## Al4SbN3 (space group P21)
DFT (r2SCAN) results
remark: without LO-TO splitting
highest-frequency Γ mode without LO–TO splitting: 912 cm-1

## rock-salt barium oxide (space group Fm-3m), +3% shear strain between [001] and [110]
DFT (r2SCAN) results
remark: without LO-TO splitting
highest-frequency Γ mode without LO–TO splitting: 105 cm-1
lab value: unstrained BaO (Fm-3m): highest zone-centre phonon = 146 cm⁻¹ (infrared TO mode)

## Ag2VPO6 (space group C2/m), -1% biaxial strain in the (010) plane
DFT (r2SCAN) results
remark: without LO-TO splitting
highest-frequency Γ mode without LO–TO splitting: 1071 cm-1

## CaZrCo2 (space group P4/mmm), on the lattice of CaZrIr2
PET-OMat-S (machine-learned potential) results
remark: without LO-TO splitting
highest-frequency Γ mode without LO–TO splitting: 210 cm-1

## Al2PAs (space group P-4m2), at 1 GPa
DFT (r2SCAN) results
remark: without LO-TO splitting
highest-frequency Γ mode without LO–TO splitting: 425 cm-1

## MgCdInBi (space group Pmmm), -2.4% uniaxial strain along [001], other dimensions held
MACE-MPA-0 (machine-learned potential) results
remark: doubtful: it relaxed to a cell whose proportions differ from the given one's by over 8%; without LO-TO splitting
highest-frequency Γ mode without LO–TO splitting: 159 cm-1

## CoSi (cobalt monosilicide) (space group Immm)
DFT (r2SCAN) results
remark: without LO-TO splitting
highest-frequency Γ mode without LO–TO splitting: 533 cm-1
lab value: CoSi (P213): highest zone-centre phonon = 420 cm⁻¹ (single crystal, infrared reflectivity)

## ZnLa2VO6 (space group R-3)
DFT (PBEsol) results
remark: without LO-TO splitting
highest-frequency Γ mode without LO–TO splitting: 706 cm-1